Simulation summary

DFT (PBEsol) gives 1T-TiLiS2 (+0.8% isotropic strain within the (11-20) plane) a cell volume per atom of 15.4 Å³ per atom. When unstrained TiLiS2 (P-3m1) is measured, the volume is 16.03 Å³/atom (diffraction).

RPBE gives trigonal ordered Cd0.5Hg0.5S [No. 156] a cell volume per atom of 26.9 Å³ per atom.

rSCAN predicts that hexagonal CdSe [No. 194] has a cell volume per atom of 23.2 Å³ per atom. Measurements on CdSe (P63mc) find a volume of 28.05 Å³/atom (diffraction).

DFT (PBE) predicts that A15 Ta3Sb has a cell volume per atom of 18.6 Å³ per atom. Experimentally, it has a volume of 18.24 Å³/atom (diffraction).